First-principles data

| Compound | Space group | System | experiment | Functional | Remark | Result |
|---|---|---|---|---|---|---|
| Ti2Te3 (titanium telluride) | P-31c | - | - | r2SCAN meta-GGA | - | density of electronic states g(E) within roughly 0.4 eV on either side of the Fermi level 0.651 states/eV per atom |
| ordered CuAl0.5Ga0.5S2 | I-4 | -2% isotropic strain within the (001) plane | - | DFT (PBE) | doubtful | mean clamped-ion dielectric constant 7.624; long-wavelength index of refraction (isotropic average) 2.761 |
| WC-type NbN | P-6m2 | - | volume 10.44 Å³/atom (diffraction) | r2SCAN meta-GGA | - | cell volume per atom 10.9 Å³/atom |
| Hf2V2Si3Ge | Pm | +2.4% biaxial strain in the (001) plane | - | SevenNet-0 (machine-learned potential) | - | strain energy per atom 4.389 meV per atom; average in-plane stress (σ_xx + σ_yy)/2 (tensile > 0) 1.587 GPa |